First-principles data

Zr2Au3In3 (Amm2, orthorhombic) by r2SCAN meta-GGA (remark: doubtful: it includes the strain energy of another functional's geometry) → energy of formation -0.39 eV/atom
ordered PtGe0.5Si0.5 (Pmc2_1, orthorhombic), under biaxial strain of +1.5% in the (001) plane by DFT (PBE) → density of states within about 0.2 eV of the Fermi level 0.265 states/eV per atom, energy relative to the unstrained cell 4.598 meV/atom, mean in-plane stress, positive in tension 2.929 GPa
Ge3Si5 (Amm2), -2% biaxial strain in the (100) plane by DFT (PBEsol) → longest distance from Ge to its first shell of neighbours 2.402 Å, strain normal to the (100) plane 1.135 %
Li2Pd3SC8 (R-3m, rhombohedral), at the lattice parameters of Li2Pd3SO8 by r2SCAN meta-GGA → density of states within about 0.4 eV of the Fermi level 0.595 states/eV per atom
Cd2LiGe (F-43m, cubic), at the lattice parameters of Mg2LiGe by r2SCAN meta-GGA → density of states within about 0.2 eV of the Fermi level 0.342 states/eV per atom, mean Fermi velocity 10.04 10⁵ m/s
CdCuO2 (P3m1, trigonal) by DFT (PBEsol) → density of states within about 0.2 eV of the Fermi level 0.810 states/eV per atom, mean Fermi velocity 1.731 10⁵ m/s
HgBr (I41/amd) by PBE+D3(BJ) → density of states within about 0.2 eV of the Fermi level 0.638 states/eV per atom
anatase TiO2 (I41/amd) by DFT (PBEsol) → volume 11.3 Å³/atom; vs lab value: volume = 11.17 Å³/atom (diffraction)
In3Ga2AlSb6 (P3m1, trigonal), P3m1 ordering, 25% unlike pairs by r2SCAN meta-GGA (remark: doubtful: it includes the strain energy of another functional's geometry) → energy relative to the P3m1 order with 0% unlike pairs 1.145 meV/atom
ZrVC2 (P4/mmm) by DFT (PBEsol) → volume 10.8 Å³/atom
Sn4C9Si3 (P3m1), at 8 GPa by rVV10 → change in volume -7.670 %
InPO4 (P3_121, trigonal) by MACE-MPA-0 (machine-learned potential) → shear modulus (Hill average) 14.48 GPa, Young's modulus (Hill average) 35.96 GPa, elastic constant C11 34.71 GPa, elastic constant C12 13.18 GPa, elastic constant C13 13.69 GPa, elastic constant C33 67.21 GPa
W3GeSi5 (Cm, monoclinic) by DFT (PBEsol) → lattice constant a 8.511 Å, lattice constant b 3.221 Å, lattice constant c 9.670 Å, density 10.35 g/cm³, mean distance to the nearest neighbour 2.601 Å, β of the conventional cell 112.2 °
SnGe3Si2N8 (Pm) by DFT (PBEsol) → hole mass (harmonic mean over directions) 1.399 m_e
Co2NiAl (P-6m2, hexagonal) by EAM (force field) (remark: doubtful: it relaxed to a cell whose proportions differ from the given one's by over 8%) → lowest optical phonon at the zone centre (negative if imaginary) 87.32 cm⁻¹
ordered Cd0.5Hg0.5S (P-4m2, tetragonal) by r2SCAN meta-GGA → lowest optical phonon at the zone centre (negative if imaginary) 31.01 cm⁻¹
LaBiSc2O6 (P3m1, trigonal), at 5 gigapascals by DFT (PBE) → change in volume -4.357 %
AgNO3 (R-3c, rhombohedral) by r2SCAN meta-GGA → density 4.340 g/cm³, mean distance to the nearest neighbour 1.499 Å, lattice constant a 5.155 Å, mean distance from the Ag site to its 6 nearest neighbours 2.435 Å; vs lab value: a = 5.174, c = 17.018 Å (calcite type (NaNO3 structure), hexagonal cell, 483 K); AgNO3 (Pbca): density = 4.352 g/cm³ (given as specific gravity)
YPt2CdP (P4/nmm, tetragonal) by DFT (PBE) → energy of formation -0.63 eV/atom
MgSi (Cmcm, orthorhombic) by revTPSS → density of states within about 0.2 eV of the Fermi level 0.360 states/eV per atom, mean Fermi velocity 7.278 10⁵ m/s
α-CsPbBr3 by DFT (PBEsol) → computed band gap 1.44 eV
MoAsF (R3m, rhombohedral) by MACE-MPA-0+D3(BJ) (machine-learned potential) → volume 19.6 Å³/atom
TaNbW2Te8 (P-6m2, hexagonal) by DFT-LDA → density of states within about 0.4 eV of the Fermi level 0.445 states/eV per atom
ordered In0.5Ga0.5Sb (P3m1, trigonal) by MACE-MPA-0 (machine-learned potential) → shear modulus (Hill average) 21.63 GPa, Young's modulus (Hill average) 55.82 GPa, elastic constant C11 74.18 GPa, elastic constant C12 34.14 GPa, elastic constant C13 24.11 GPa, elastic constant C33 86.07 GPa
SnSi4C5 (P3m1) by SevenNet-l3i5 (machine-learned potential) → energy of formation 0.05 eV/atom
Rb3NbO8 (I-42m, tetragonal) by DFT (PBEsol) (remark: doubtful) → hole mass (harmonic mean over directions) 3.810 m_e
MnFeCo2Ni4 (Pmm2), +2.4% uniaxial strain along [001] by MACE-MPA-0 (machine-learned potential) → energy relative to the unstrained cell 3.548 meV/atom, uniaxial stress, positive in tension 4.302 GPa
VO2 (I4/mmm, tetragonal), under biaxial strain of +0.5% in the (100) plane by r2SCAN meta-GGA → computed band gap 0.00 eV; vs lab value: unstrained VO2 (monoclinic M1, P21/c): band gap = 0.7 eV (approximate, insulating phase below 68 C)
ordered HgSe0.5Te0.5 (R3m, rhombohedral) by DFT (PBE) → density 7.476 g/cm³, mean distance to the nearest neighbour 2.755 Å, lattice constant a 4.573 Å, lattice constant c 22.36 Å, mean distance from the Hg site to its 4 nearest neighbours 2.800 Å
ZrVN2 (P4/mmm) by DFT (PBEsol) → density 6.812 g/cm³, mean distance to the nearest neighbour 2.180 Å, lattice constant a 3.084 Å, lattice constant c 4.363 Å, mean distance from the V site to its 6 nearest neighbours 2.181 Å
NaSr2MnAs3 (Cm) by DFT (PBE) → volume 26.0 Å³/atom
NaMnO2 (P2/c) by PBE+U → largest spin moment on one atom 3.781 μB; vs lab value: NaMnO2 (C2/m): ordered moment = 2.92 μB (for Mn, neutron powder diffraction)